Se (C2/m) / r²SCAN+D3(BJ) / density 4.820 g/cm3 / mean NN distance 2.348 angstrom / cell parameter along the b axis 5.111 angstrom / angle β between the conventional lattice vectors a and c 91.52 degrees / average distance from the Se site to its first coordination shell 2.348 angstrom [measured: Se (hexagonal chains, P3121): density = 4.81 g/cm³ (298 K)]
MgCdHgTe3 (C2221) / DFT-PBEsol / effective mass of electrons 0.06 m_e
Pt5AlGe (P4/mmm) / PET-OMAD-S (machine-learned potential) / ΔEf -0.58 eV atom⁻¹
C10H6Cl2N2S2 (P-1), at 4 GPa / r²SCAN+D3(BJ) / effective mass of electrons 0.73 m_e
TaW7 (P4/mmm), +1% biaxial strain in the (100) plane / DFT-r2SCAN / V/N 16.4 Å³/atom
ordered PtS1.6Se0.4 (P-3m1), at 2 GPa / HSE06+D3 / calculated Eg 0.48 eV
CuPt-ordered InAs0.5Sb0.5 / r²SCAN+D3(BJ) / V/N 31.3 Å³/atom
In6PAs2Sb3 (P1) / r²SCAN+rVV10 / calculated Eg 0.00 eV
Al5P2Bi3 (Imm2) / DFT-r2SCAN / calculated Eg (direct) 0.235 eV
Xe (Fm-3m) / DD-r²SCANH / calculated Eg 10.07 eV [measured: Xe (solid, Fm-3m): band gap = 9.33 eV]
Rb2LiCrI6 (P-3m1), -2.25% (0001) biaxial strain / AM05+U+SOC / largest on-site spin moment 3.368 μB / maximum absolute site-resolved orbital moment m_orb 0.080 μB
ZrB12 (Fm-3m) / DFT-r2SCAN (remark: without LO-TO splitting) / highest-frequency Γ mode without LO–TO splitting 1097 cm^-1 [measured: highest zone-centre phonon = 1090 cm⁻¹ (single crystal, polarised Raman scattering)]